DFT results

[DFT (PBEsol)] barium bismuth tantalum oxide Ba2BiTaO6 [R-3], V_Bi⁰ center, supercell of 40 atoms: calculated widest gap near the Fermi level = 2.420 eV, calculated gap between filled and empty levels = 0.000 eV; vs expt.: Ba2BiTaO6 (R-3): band gap = 3.2 eV (film, 40 nm, optical absorption)
[HSE06 hybrid DFT] chalcopyrite copper aluminum ditelluride, Re_Cu center, on 1 of 10 sublattice sites (remark: doubtful): calculated widest gap near the Fermi level = 0.642 eV, calculated gap between filled and empty levels = 0.642 eV; vs expt.: undoped CuAlTe2 (I-42d): band gap = 2.18 eV (single crystal, 80 K, absorption edge from transmission and reflection)